RbRaF$_{6}$ (P3)
functional: r2SCAN meta-GGA
V/N: 17.6 A^3/atom

Zr2NiSi (P-1)
functional: PET-MAD-S 1.6 (machine-learned potential)
V/N: 17.5 A^3/atom

Nb$_{7}$Sn (I4/mmm), +1.2% biaxial strain in the (110) plane
functional: GFN1-xTB (tight binding)
V/N: 18.6 A^3/atom

Ca4Ni4Si3Ge (R3), +1.5% biaxial strain in the (0001) plane
functional: r2SCAN meta-GGA
V/N: 19.5 A^3/atom

C$_{2}$H$_{10}$BN (P2$_{1}$/c)
functional: SevenNet-l3i5+D3(BJ) (machine-learned potential)
V/N: 8.1 A^3/atom

Lu$_{2}$S$_{2}$Te (Immm)
functional: PET-OMat-S (machine-learned potential)
V/N: 28.4 A^3/atom

rhombohedral F6InLi2Rb (R-3, No. 148)
functional: HSE06 hybrid DFT
V/N: 16.2 A^3/atom

C$_{14}$H$_{8}$N$_{2}$Se$_{3}$ (Pca2$_{1}$), at 8 GPa
functional: rVV10
V/N: 9.5 A^3/atom
experimental value: C14H8N2Se3 (Pca21) at ambient pressure: volume 12.67 Å³/atom (296 K, diffraction)